AM05 run on rhombohedral CdHgS₂ (space group R3m) finished: volume = 25 Å³/atom
MACE-MPA-0 (machine-learned potential) run on orthorhombic WMoGeSi₃ (space group Amm2), +1% uniaxial strain along [100] finished: volume = 14 Å³/atom
PBE run on orthorhombic TaWMo₂P₄ (space group Pmm2) finished: volume = 15 Å³/atom
rVV10 run on beta-cristobalite-like CO₂ finished: volume = 8 Å³/atom; vs observed: CO2 (Pa-3): volume = 14.82 Å³/atom (150 K, diffraction)
PET-MAD-S 1.6 (machine-learned potential) run on tetragonal TiSi₅N₈ (space group I4̄) finished: volume = 10 Å³/atom
PBE run on tetragonal Ga₄PAs₃ (space group I4̄2m) finished: volume = 23 Å³/atom
rev-vdW-DF2 run on MoVTe4 (space group P-6m2) finished: volume = 25 Å³/atom
PBEsol run on Al2AsSb (space group P3m1), -2% biaxial strain in the (0001) plane finished: volume = 25 Å³/atom
PET-OMat-S+D3(BJ) (machine-learned potential) run on monoclinic Ge₃Si₃N₈ (space group C2), +2.4% uniaxial strain along [001] finished: volume = 11 Å³/atom
MACE-MPA-0 (machine-learned potential) run on rhombohedral Sc₂Ga₂AlN₅ (space group R3m) finished: volume = 10 Å³/atom
MACE-MPA-0 (machine-learned potential) run on cubic ZnSb₂ (space group Pa3̄) finished: volume = 25 Å³/atom
LDA run on hexagonal NbMo₂TaS₈ (space group P6̄m2) finished: volume = 18 Å³/atom
r2SCAN run on defect chalcopyrite CdGa2Se4 (space group I-4) finished: volume = 26 Å³/atom; vs observed: volume = 25.28 Å³/atom (diffraction)
PBEsol run on monoclinic SnCd₃Zn₄O₈ (space group Cm) finished: volume = 14 Å³/atom
PBEsol run on hcp In (space group P6₃/mmc) finished: volume = 26 Å³/atom; vs observed: In (I4/mmm): volume = 26.02 Å³/atom (diffraction)
PBEsol run on cubic perovskite SrSnO₃ finished: volume = 13 Å³/atom; vs observed: SrSnO3 (Pnma): volume = 13.07 Å³/atom (diffraction)
LDA run on rhombohedral GaAl₃O₆ (space group R3) finished: volume = 9 Å³/atom
PET-OMat-S (machine-learned potential) run on rhombohedral PbCdSeTe (space group R3m) finished: volume = 29 Å³/atom
r2SCAN run on rhombohedral Hg₇S₄Se₃ (space group R3m) finished: volume = 28 Å³/atom
PET-OMat-S (machine-learned potential) run on tetragonal Zn₄SnSiO₈ (space group I4̄), -1% biaxial strain in the (110) plane finished: volume = 13 Å³/atom
PBEsol run on orthorhombic Cs₂S₃ (space group Cmc2₁) finished: volume = 33 Å³/atom; vs observed: volume = 34.21 Å³/atom (diffraction)
PBE run on orthorhombic Fe₂Pt₃Ni₃ (space group Cmmm) finished: volume = 13 Å³/atom
PBE run on hexagonal CoTe (space group P6₃/mmc) finished: volume = 17 Å³/atom
SevenNet-0 (machine-learned potential) run on TlInZr2O6 (space group Amm2) finished: volume = 15 Å³/atom
PET-OMat-S (machine-learned potential) run on Tl2Ga2SeTe3 (space group Fmm2), -1% biaxial strain in the (100) plane finished: volume = 31 Å³/atom
PBE run on Cs3BiSbBr9 (space group P3m1), +2.4% uniaxial strain along [1-100] finished: volume = 42 Å³/atom
PBE run on monoclinic Sn₄Ge₃C (space group Pm) finished: volume = 26 Å³/atom
r2SCAN run on hexagonal MoN (space group P6₃/mmc), +2.4% uniaxial strain along [0001] finished: volume = 10 Å³/atom; vs observed: unstrained MoN (P63mc): volume = 10.01 Å³/atom (diffraction)
PBEsol run on cubic SiGe (space group Fm3̄m) finished: volume = 18 Å³/atom
PBE run on MgZnO2 (space group P3m1), -1.5% biaxial strain in the (0001) plane finished: volume = 12 Å³/atom
PBEsol run on W2MoGeSi5 (space group Cm), +3% biaxial strain in the (001) plane finished: volume = 14 Å³/atom
MACE-MPA-0 (machine-learned potential) run on tetragonal W₃MoO₁₂ (space group I4mm), at 3 GPa finished: volume = 14 Å³/atom